First-principles data

[r²SCAN] F₆InTa (R-3m): bulk elastic modulus = 20 GPa
[an optimally tuned hybrid (PBE-based)] spinel CdSc₂Se₄: short-range HFX fraction α_SR (tuned) = 35.1 %, Wannier spread Ω of the orbital used for tuning = 2.45 Å²
[r²SCAN] BaCaO₄Si (P2₁2₁2₁): atomic volume = 14 A^3/atom [expt.: BaCaO4Si (P63mc): volume 13.17 Å³/atom (diffraction)]
[r²SCAN] TeZr₃(110) slab (I-4): workfunction = 3.2 eV
[r²SCAN] Ba₁₁Ir₄O₂₄ (I4₁/a) (remark: the magnetic order is undecided): maximum atomic magnetic moment μ_max = 1.11 μ_B, J_s = 0.00 T, magnetic energy difference ΔE = E_other − E_FM (lowest-energy other order) = -11 meV per magnetic atom
[r²SCAN+rVV10] K2MgP2S6 (P21/c): modulus of elasticity in shear = 12 GPa, elastic modulus = 30 GPa
[G0W0@r²SCAN] FGaO (Pmmn): calculated E_g (G0W0) = 5.76 eV
[r²SCAN] C₂₆Sc₆Ti₂₁ (R-3m): ρ_calc = 4.57 g/cm³, cohesive energy (E_coh) = 6.89 eV per atom, density of states at the Fermi energy = 0.219 per eV per atom
[HSE06] monoclinic lanthanum orthotantalate (P2₁/c): atomic volume = 14 A^3/atom [expt.: volume 13.63 Å³/atom (diffraction)]
[r²SCAN] zinc fluoroberyllate (ZnBeF₄) (Cmcm): magnetization M = 0.0 μB per atom
[r²SCAN] Bi₁₈Cs₂N₁₈Zr₂₇ (P-6m2): atomic volume = 23 A^3/atom
[r²SCAN+rVV10] As₁₆Sr₉Te₉ (Pmn2₁): atomic volume = 31 A^3/atom
[r²SCAN+U] La₁₂Mo₁₁O₃₆ (P-1): modulus of elasticity in shear = 63 GPa, elastic modulus = 166 GPa
[r²SCAN] Mg₂Mn₃O₈ (R-3m): atomic volume = 11 A^3/atom
[r²SCAN] LuTi5Pt5AuGe6 (Pmm2): ρ_calc = 10.25 g/cm³, energy relative to competing phases = 40 meV/atom, cohesive energy (E_coh) = 5.51 eV per atom
[HSE06] AuS₂Tm (R-3m) (remark: 4f levels left out): calculated band-gap energy = 2.7 eV
[r²SCAN] AsK₃Se₃W (Pnma): atomic volume = 32 A^3/atom
[PBEsol] Na7O2(PO4) (Pna21): atomic volume = 14 A^3/atom
[G0W0@r²SCAN] O₆PbSnTi (Pca2₁): calculated E_g (G0W0) = 2.56 eV
[r²SCAN+rVV10] Li₄P₂Se₆ (C2/m): magnetization M = 0.0 μB per atom
[HSEsol] BaBeO2 (Cmce): calculated band-gap energy = 5.5 eV
[r²SCAN+rVV10] Bi₃CsSnTi₃ (R-3m): ρ_calc = 7.59 g/cm³, energy relative to competing phases = 11 meV/atom, cohesive energy (E_coh) = 3.74 eV per atom, density of states at the Fermi energy = 0.49 per eV per atom
[r²SCAN+rVV10] Cs₂Cu₂Se₄Sn (Ibam): ⟨γ⟩_Wulff = 0.31 J m⁻², dominant facet family's share of the equilibrium crystal shape (ECS) area = 39 %, degree of flatness of the equilibrium particle shape = 1.09, elongation of the Wulff polyhedron = 1.18, Wulff crystal sphericity = 0.93, 5 nm particle formation energy = -0.716 eV per atom
[r²SCAN+rVV10] HfMgO₄Zn (P4₁22): atomic volume = 12 A^3/atom
[r²SCAN+U] AsGeNi₂O₇Tl(0001) slab (R-3): IP = 5.8 eV
[r²SCAN] ILu₄Ni₃Si₃ (P-6m2): elongation of the Wulff polyhedron = 1, degree of flatness of the equilibrium particle shape = 4.34, dominant facet family's share of the equilibrium crystal shape (ECS) area = 68 %, ⟨γ⟩_Wulff = 0.66 J m⁻², 5 nm particle formation energy = -0.742 eV per atom, Wulff crystal sphericity = 0.66
[G0W0@r²SCAN, before the exciton] boron thiophosphate (BPS₄) (P2₁): calculated G₀W₀ quasiparticle gap (excitonic effects neglected) = 4.08 eV
[an estimate of Ce³⁺'s light (PBEsol ΔSCF and a learned potential's force constants)] strontium lutetium oxide (SrLu₂O₄) (Pnma): predicted Stokes shift ΔS of the Ce³⁺ activator = 0.25 eV, estimated bandwidth of each component of the Ce³⁺ emission doublet at 300 K = 212 meV
[r²SCAN+rVV10] B₅C₆N₅ (P-6m2): modulus of elasticity in shear = 109 GPa, elastic modulus = 264 GPa
[r²SCAN] ruthenium monocarbide (RuC) (F-43m): bulk elastic modulus = 276 GPa
[r²SCAN] caesium hexafluorotantalate (CsTaF₆) (R-3): bulk elastic modulus = 14 GPa
[HSE06] F₂Hf₂O₆W (Cmm2): calculated band-gap energy = 3.6 eV